Calculated properties

Crystal; Space group; System; measured; Method; Remark; Mean atomic volume [Å³/atom]
CS2; P42/mnm, tetragonal; -; -; HSE06+D3; -; 31.0
Mo2Si; I4/mcm; -; -; PBEsol; -; 14.3
SnGe3Te4; Pmmm, orthorhombic; external pressure of 0.5 GPa; -; MACE-MPA-0 (machine-learned potential); -; 28.2
C6H8As2; P21/c, monoclinic; external pressure of 2 GPa; -; rVV10; -; 9.6
HfTa2W8; C2/m, monoclinic; -; -; HISS; -; 16.4
Ba3SrCu2O6; C2; -; -; MACE-MPA-0 (machine-learned potential); -; 16.9
Zr4N2O5; I4cm; +2% biaxial strain in the (110) plane; -; r2SCAN; -; 12.2
ZnTiBr6; R-3, rhombohedral; -; -; PBEsol; -; 25.4
K2NiF4-type Ba2SnO4; -; -1% [110] uniaxial strain; unstrained Ba2SnO4 (I4/mmm): volume 16.17 Å³/atom (diffraction); HSE06; -; 16.3
Zr5Cu3; P4/mmm, tetragonal; +1.5% biaxial strain parallel to (001); -; MS-PBEl; -; 18.9
AgAuNiSn; P3m1, trigonal; -; -; r²SCAN-L; -; 18.1
C6H8P2; P21/c, monoclinic; -; -; r²SCAN+D3(BJ); doubtful: the cell isn't fully relaxed; 10.2